Computed values

Task: estimate the TM result for zinc-blende CoN (uniaxial [110] strain of -4.5%).
Answer: volume 9.3 A^3/atom

Task: estimate the DFT-PBEsol result for InTaO4 (space group F-43m).
Answer: volume 29.4 A^3/atom
In the lab, InTaO4 (P2/c) shows a volume of 11.98 Å³/atom (diffraction).

Task: estimate the hybrid DFT (HSE06) result for Gd3YO4F4 (space group Cm).
Answer: volume 13.7 A^3/atom

Task: estimate the hybrid DFT (HSE06) result for EuBi2O4I (space group P4/mmm).
Answer: volume 18.7 A^3/atom
In experiments on it, the volume is 18.52 Å³/atom (diffraction).

Q: What does DFT (r2SCAN) give for monoclinic SnGeSe4 (space group C2, No. 5) (uniaxial [100] strain of -1%)?
A: The volume is 30.2 A^3/atom.

Q: What does MS0 give for monoclinic CsAsF4 (space group C2, No. 5)?
A: The volume is 21.5 A^3/atom.
As measured, CsAsF4 (P21) has a volume of 21.10 Å³/atom (diffraction).

Q: What does DFT (LDA) give for tetragonal K2PtCl4 (space group P4/mmm, No. 123)?
A: The volume is 25.9 A^3/atom.
Experimentally, K2PtCl4 (P4/mmm) has a volume of 29.23 Å³/atom (diffraction).

Q: What does DFT (r2SCAN) give for hexagonal Ca3Al4Ga2 (space group P-62m, No. 189)?
A: The volume is 21.7 A^3/atom.

Q: What does r²SCAN+D3(BJ) give for CoAsO4 (space group C2/m) (-1.2% biaxial strain in the (100) plane)?
A: The volume is 10.1 A^3/atom.

Q: What does DFT-PBEsol give for AlP (space group P42/mnm) (+3% biaxial strain in the (100) plane)?
A: The volume is 21.9 A^3/atom.

Task: estimate the r²SCAN+D3(BJ) result for BiTeBr (space group P63mc).
Answer: volume 35.2 A^3/atom

Q: What does MS-PBEl give for tetragonal NbRh3Ga2 (space group P4/mmm, No. 123)?
A: The volume is 14.2 A^3/atom.

Task: estimate the BLYP+SOC result for Mg4ZnAl (space group I422).
Answer: volume 21.4 A^3/atom

Q: What does rVV10 give for monoclinic GeBiTe2Se (space group C2, No. 5)?
A: The volume is 33.1 A^3/atom.

Q: What does DFT (r2SCAN) give for orthorhombic HfNb2Rh6Zn3 (space group Immm, No. 71)?
A: The volume is 14.8 A^3/atom.

Task: estimate the hybrid DFT (HSE06) result for tetragonal NaMnSb (space group P4/nmm, No. 129) (uniaxial [100] strain of -0.5%).
Answer: volume 27.1 A^3/atom

Task: estimate the HISS result for monoclinic PbSnSSe (space group P2/m, No. 10).
Answer: volume 26.9 A^3/atom

Task: estimate the hybrid DFT (HSE06) result for tetragonal ReAlPb (space group I4mm, No. 107).
Answer: volume 17.3 A^3/atom

Q: What does DFT (r2SCAN) give for cubic Lu6In2O (space group Fm-3m, No. 225)?
A: The volume is 23.1 A^3/atom.

Task: estimate the optB88-vdW result for trigonal HgTe (space group P3221, No. 154) (-2% equibiaxial strain in (11-20)).
Answer: volume 31.4 A^3/atom
In experiments on unstrained HgTe (F-43m), the volume is 33.85 Å³/atom (diffraction).

Q: What does r²SCAN+rVV10 give for monoclinic MgCdSi2Sb2P2 (space group C2, No. 5)?
A: The volume is 25.0 A^3/atom.

Q: What does DFT (r2SCAN) give for orthorhombic Zr2As2TeSe (space group Imm2, No. 44)?
A: The volume is 21.9 A^3/atom.

Task: estimate the r²SCAN+rVV10 result for orthorhombic BSe (space group Fmm2, No. 42).
Answer: volume 16.5 A^3/atom

Q: What does PET-OMat-S (machine-learned potential) give for monoclinic SrH2PbO2BrCl (space group Cm, No. 8) (uniaxial [100] strain of +2%)?
A: The volume is 19.8 A^3/atom.

Task: estimate the MS1 result for tetragonal Rb2TiBrCl5 (space group I4mm, No. 107).
Answer: volume 30.3 A^3/atom

Task: estimate the PET-OMAD-S+D3(BJ) (machine-learned potential) result for orthorhombic YLuO3 (space group Pnma, No. 62) (+3% equibiaxial strain in (001)).
Answer: volume 13.5 A^3/atom

Q: What does DFT-PBEsol give for rhombohedral KRhSe2 (space group R3m, No. 160) (+3% equibiaxial strain in (0001))?
A: The volume is 23.2 A^3/atom.

Q: What does DFT-PBEsol give for trigonal Ti2Nb4C3 (space group P-3m1, No. 164)?
A: The volume is 13.4 A^3/atom.

Q: What does DFT (r2SCAN) give for orthorhombic Nb5Ag (space group Cmmm, No. 65) (uniaxial [100] strain of -3%)?
A: The volume is 17.7 A^3/atom.

Task: estimate the DFT (r2SCAN) result for monoclinic PtRhCu10 (space group C2/m, No. 12).
Answer: volume 12.0 A^3/atom

Task: estimate the SCAN result for ScGe2TaO8 (space group I-4m2).
Answer: volume 11.3 A^3/atom

Q: What does SCAN+rVV10 give for rhombohedral Bi2Te3?
A: The volume is 34.2 A^3/atom.
In experiments on Bi2Te3 (R-3m), the volume is 33.87 Å³/atom (diffraction).